DFT results

monoclinic ordered Ga2Te2.5S0.5 in Cm, #8 was studied in DFT-PBEsol, where its formation energy equals -0.3 eV per atom.
tetragonal Cd2PbS2Te in I-4m2, #119 was studied in DFT-r2SCAN (remark: doubtful), where its hole mass (harmonic mean over directions) equals 1.133 m_e.
orthorhombic V5In in Cmmm, #65 was studied in DFT-r2SCAN, where its volume equals 14 Å³ per atom.
tetragonal copper zinc germanium selenide in I-4, #82 was studied in SevenNet-l3i5 (machine-learned potential), where its shear modulus (Hill average) equals 20.85 GPa, its Young's modulus (Hill average) equals 55.94 GPa, its elastic constant C11 equals 76.65 GPa, its elastic constant C12 equals 50.17 GPa, its elastic constant C13 equals 50.12 GPa and its elastic constant C33 equals 76.42 GPa.
tetragonal TaPt3Zn2 in P4/mmm, #123 (lattice parameters set to VPt3Zn2 values) was studied in r2SCAN+D3(BJ)-ATM, where its density of states within about 0.2 eV of the Fermi level equals 0.304 states/eV per atom.
Within DFT-PBEsol, rhombohedral BaGeF in R-3m, #166 is found to have a formation energy of -2.2 eV per atom.
Within rVV10, trigonal In2ZrF6 in P-3m1, #164 ((0001) plane strained biaxially by -3.6%) is found to have an energy relative to the unstrained cell of 6.760 meV/atom and a mean in-plane stress, positive in tension of -1.758 GPa.
KSmSe2 in R-3m (at 1.5 GPa) was studied in PBEsol+U, where its magnetic moment equals 1.3 μB per atom.
monoclinic ordered KLiTe0.25Se0.75 in Pm, #6 was studied in DFT-PBEsol, where its static dielectric constant equals 10.
tetragonal AgCuCdSiTe4 in I-4, #82 ((110) plane strained biaxially by +1%) was studied in SevenNet-l3i5 (machine-learned potential) (remark: without LO-TO splitting), where its highest zone-center phonon equals 320 cm⁻¹.
tetragonal Ti8Si5C in I-4, #82 was studied in DFT-PBEsol, where its elastic constant C33 equals 262.9 GPa, its elastic constant C44 equals 52.14 GPa, its Poisson's ratio (Hill average) equals 0.275, its longitudinal speed of sound in a polycrystal equals 7.528 km/s, its transverse speed of sound in a polycrystal equals 4.197 km/s and its elastic Debye temperature equals 572.1 K.
tetragonal RbCsMgBrCl3 in I4mm, #107 ((001) plane strained biaxially by +1%) was studied in LAK, where its energy relative to the unstrained cell equals 0.804 meV/atom and its mean in-plane stress, positive in tension equals 0.483 GPa.
Within DFT-PBEsol, tetragonal Sc2MnNiAu8 in I4/mmm, #139 is found to have a calculated band gap of 0.0 eV.
Within r2SCAN+rVV10, monoclinic Fe2CoSi in C2/m, #12 is found to have a density of states within about 0.4 eV of the Fermi level of 0.723 states/eV per atom, a spin polarisation near the Fermi level of -38.38 % and a largest spin moment on one atom of 2.586 μB.
tetragonal LaSeO in I4/mmm, #139 was studied in PET-OMAD-S+D3(BJ) (machine-learned potential), where its volume equals 21 Å³ per atom.
Within DFT-PBEsol, cubic Pt3Rh in Pm-3m, #221 (lattice parameters set to Mn3Rh values) is found to have a lowest optical phonon at the zone centre (negative if imaginary) of 226.9 cm⁻¹.
orthorhombic Ca2IrSi in Amm2, #38 was studied in DFT-PBEsol, where its phonon-limited resistivity at 300 K equals 34 μΩ cm.
Within DFT-PBEsol, tetragonal ZrIr2Fe in P4/mmm, #123 is found to have a density of 15.08 g/cm³, a mean distance to the nearest neighbour of 2.732 Å and a mean distance from Fe to its 12 nearest neighbours of 2.746 Å.
orthorhombic Au2GeSe2Te in Imm2, #44 was studied in PET-OMAD-S (machine-learned potential), where its volume equals 26 Å³ per atom.
tetragonal ScRhCu2 in P4/mmm, #123 was studied in DFT-r2SCAN (remark: without LO-TO splitting), where its highest zone-center phonon equals 258 cm⁻¹.
Within MACE-MPA-0 (machine-learned potential), BaMgO2 in P4/mmm is found to have a volume of 17 Å³ per atom.
Within SCAN, rhombohedral RbRhTe2 in R3m, #160 is found to have a volume of 29 Å³ per atom.
Within MACE-MPA-0 (machine-learned potential), tetragonal SrAgSi3 in I4mm, #107 is found to have a formation energy of -0.2 eV per atom.
Within DFT-HSE06, cubic Na2PdH6 in Fm-3m, #225 is found to have a calculated smallest direct gap of 4.672 eV.
When SrCl2 (Fm-3m) is measured, the band gap is 7.5 eV (Cl K and L2). Within TM, SrCl2 in Pnma is found to have a calculated band gap of 5.4 eV.
rhombohedral Se4O9 in R-3, #148 (ε_biax = -3% in the (0001) plane, all other strains zero) was studied in vdW-DF3-opt1, where its energy relative to the unstrained cell equals 15.32 meV/atom and its mean in-plane stress, positive in tension equals -6.974 GPa.
monoclinic CrWCl2F4 in C2/m, #12 was studied in DFT-PBEsol (remark: doubtful: the cell and its end members may not have kept one structure), where its energy of mixing from CrWF6 and CrWCl6 in the R-3 structure equals 25.96 meV/atom.
Within DFT-r2SCAN, tetragonal Pt2RhCu5 in I4/mmm, #139 is found to have a volume of 13 Å³ per atom.
orthorhombic MnCuPtAu in Pmmm, #47 was studied in PET-OMat-S (machine-learned potential), where its volume equals 15 Å³ per atom.
Within DFT-PBEsol, Zn2TiSnO6 in R3 is found to have a calculated smallest direct gap of 2.719 eV.
Within PET-OMAD-S (machine-learned potential), orthorhombic MgYPdSi2 in F222, #22 is found to have a highest zone-centre vibration of the computed cell of 476.0 cm⁻¹.
tetragonal Pt2CuZn in I4/mmm, #139 was studied in DFT (LDA), where its density of states within about 0.2 eV of the Fermi level equals 0.354 states/eV per atom and its mean Fermi velocity equals 7.958 10⁵ m/s.